DFT results

## orthorhombic LaPS (space group No. 62), uniaxially strained by -1.5% along [100]
GGA-PBEsol results
theoretical energy band gap: 0.3 eV

## monoclinic Zr₅NbC₅ (space group No. 12), uniaxially strained by +1.5% along [001]
r²SCAN results
V/N: 14 A^3/atom

## Sr2IrO4 (space group I4/mmm)
DFT-LDA results
remark: doubtful
heat of formation: -2.3 eV/atom

## cubic Nb₃Ru (space group No. 223), uniaxially strained by -1% along [111]
PET-OMAD-S (machine-learned potential) results
strain energy: 0.806 meV atom⁻¹
uniaxial stress σ (positive in tension): -1.568 GPa

## cubic Rb₂NaFeBr₆ (space group No. 225), constrained to the Cs₂NaFeBr₆ lattice
GGA-PBEsol results
theoretical energy band gap: 0.4 eV

## monoclinic Ag₂Pd₃Sn (space group No. 12)
optB88-vdW results
theoretical energy band gap: 0.0 eV

## monoclinic C₈H₄N₂S₂ (space group No. 14)
r2SCAN+D4 results
V/N: 12 A^3/atom
lab value: volume = 11.69 Å³/atom (153 K, diffraction)

## zinc blende cadmium selenide (space group No. 216), (110) biaxial strain, ε = +1.6%
HSE results
theoretical lowest direct bandgap: 1.357 eV
hole effective mass (harmonic mean over directions): 0.274 mₑ
strain energy: 3.479 meV atom⁻¹
mean biaxial stress (tension positive): 1.279 GPa
lab value: unstrained CdSe (P63mc): hole mass = 0.6 m_e (density-of-states); unstrained CdSe (sphalerite, F-43m): band gap = 1.7 eV (300 K, direct)

## orthorhombic Sc₄BiSe₃ (space group No. 47), uniaxially strained by +2.4% along [010]
r²SCAN results
V/N: 23 A^3/atom

## orthorhombic MoWCo₄Ni₂ (space group No. 65), (010) in-plane biaxial strain of +2.4%, no out-of-plane cell relaxation
GGA-PBEsol results
density of states within about 0.2 eV of the Fermi energy: 1.279 states/eV per atom
strain energy: 24.06 meV atom⁻¹
mean biaxial stress (tension positive): 13.27 GPa

## rhombohedral InBi₂Se₄ (space group No. 166)
vdW-DF3-opt1 results
V/N: 27 A^3/atom

## monoclinic Cd₂SnSe₃S (space group No. 8), 50% unlike-species pairs, Cm ordering
GGA-PBEsol results
total energy with respect to the P1-ordered phase: 49.03 meV atom⁻¹

## Ir3AgCu2 (space group P3m1), +1% biaxial strain in the (10-10) plane
r²SCAN results
V/N: 14 A^3/atom

## La2NiVO6 (space group R-3), at 3 GPa
r2SCAN+rVV10 results
V/N: 12 A^3/atom

## C6H13ClN2 (space group Cmc21), at 3 GPa
r2SCAN+D3(BJ) results
remark: doubtful: two programs disagree under rVV10
hole effective mass (harmonic mean over directions): 5.522 mₑ

## VTi5ZrN7 (space group R3m)
GGA-PBEsol results
density of states within about 0.4 eV of the Fermi energy: 0.453 states/eV per atom

## Nb3Co8Pt (space group P3m1), at 12 GPa
r²SCAN results
relative change in volume ΔV/V_0: -5.030 %

## orthorhombic CBr₂Se₄ (space group No. 33), uniaxially strained by +0.75% along [010]
r2SCAN+D3(BJ) results
remark: doubtful: it relaxed to a cell whose proportions differ from the given one's by over 8%
V/N: 27 A^3/atom
lab value: unstrained CBr2Se4 (Pna21): volume = 26.82 Å³/atom (diffraction)

## tetragonal NiCoSn₄ (space group No. 97)
PET-OMat-S (machine-learned potential) results
remark: without LO-TO splitting
highest-frequency Γ mode without LO–TO splitting: 194 1/cm

## rhombohedral KLiNb₂S₆ (space group No. 146)
GGA-PBEsol results
hole effective mass (harmonic mean over directions): 0.651 mₑ

## trigonal Ca₃Mg₆BiSb₂As₃ (space group No. 157)
evGW0@r2SCAN results
theoretical energy band gap: 1.9 eV

## orthorhombic Ag₂CuSnTe₄ (space group No. 39)
PET-OMat-S (machine-learned potential) results
shear sound speed (polycrystalline): 1.319 km/s
θ_D from elastic constants: 140.3 K

## monoclinic TaW₅ (space group No. 12)
r2SCAN+D3(BJ)+SOC results
V/N: 16 A^3/atom

## 3C-silicon carbide, (111) in-plane biaxial strain of +2%, no out-of-plane cell relaxation
GGA-PBEsol results
theoretical energy band gap: 1.2 eV
lab value: unstrained SiC (3C, F-43m): band gap = 2.36 eV (300 K)

## monoclinic Al₂Ga₃N₃As₂ (space group No. 5), (001) biaxial strain, ε = -1.5%
HSE results
electron effective mass: 0.31 mₑ

## C6N6O3 (space group P21/c), at 4 GPa
r2SCAN+D3(BJ) results
V/N: 11 A^3/atom
lab value: C6N6O3 (P21/c) at ambient pressure: volume = 13.90 Å³/atom (293 K, diffraction)

## monoclinic V₈CrW (space group No. 12)
GGA-PBEsol results
θ_D from elastic constants: 361.2 K

## BeHgSiSe4 (space group I-4), on the lattice of BeHgGeSe4
PBEsol+D3(BJ) results
theoretical energy band gap: 1.4 eV

## TaW7 (space group C2/m), -1.6% uniaxial strain along [100]
r²SCAN results
distance from tungsten to the furthest atom in its first coordination sphere: 2.779 Å
average Poisson strain: 0.498 %

## Ba2OHI (space group P-1), P-1 order with 43% unlike pairs
SOGGA11 results
remark: doubtful: it includes the strain energy of another functional's geometry
total energy with respect to the C2/m-ordered phase: -25.65 meV atom⁻¹

## trigonal Au₃Ag₄Pd₂In₃ (space group No. 156)
GGA-PBEsol results
V/N: 18 A^3/atom

## rhombohedral SrBi₂PbO₆ (space group No. 146), constrained to the SrBi₂TiO₆ lattice
r²SCAN results
median optical transition energy E_med: 6.261 eV